We ran DFT-r2SCAN on Cd3MgSe2S2 in R3m (superlattice with 4/4 periodicity) and found that its mean atomic volume is 26.4 Å³ per atom.

When BaSrZr2As4 in P-3m1 (2 + 2 superlattice) is calculated with DFT-r2SCAN, the mean atomic volume is 25.9 Å³ per atom.

When TiRhCu2Ni2 in Imm2 (1 + 1 superlattice) is calculated with r2SCAN+rVV10, the mean atomic volume is 12.0 Å³ per atom.

When Y2SnGe in C2/m (superlattice with 2/2 periodicity) is calculated with DFT-r2SCAN, the mean atomic volume is 25.1 Å³ per atom.

We ran PET-OMAD-S (machine-learned potential) on TiB in Cmcm and found that its mean atomic volume is 10.4 Å³ per atom. Experiment gives TiB (Pnma) a volume of 10.67 Å³/atom (diffraction).

When Zr2NbVC2N2 in Pmm2 (superlattice with 1/1 periodicity) is calculated with HSE03+SOC, the mean atomic volume is 11.0 Å³ per atom.

We ran DFT-HSE06 on Sc2VPO8 in P2/c (superlattice with 2/2 periodicity) and found that its mean atomic volume is 11.1 Å³ per atom.

When Zr2TeSeS2 in P2/m (superlattice with 2/2 periodicity) is calculated with vdW-DF3-opt1, the mean atomic volume is 24.9 Å³ per atom.

We ran MACE-MPA-0 (machine-learned potential) on LaGaSe2 in Pmn21 and found that its mean atomic volume is 25.3 Å³ per atom.

When SrCaIr2O6 in C2/m (superlattice with 2/2 periodicity) is calculated with DFT-PBEsol (remark: doubtful), the mean atomic volume is 11.6 Å³ per atom.

When V4MoWMnFe in Pm (superlattice with 2/2 periodicity) is calculated with SevenNet-0 (machine-learned potential), the mean atomic volume is 13.2 Å³ per atom.

When Ce2AgAuGe2 in P3m1 (superlattice with 1/1 periodicity) is calculated with PET-OMat-S (machine-learned potential), the mean atomic volume is 23.0 Å³ per atom.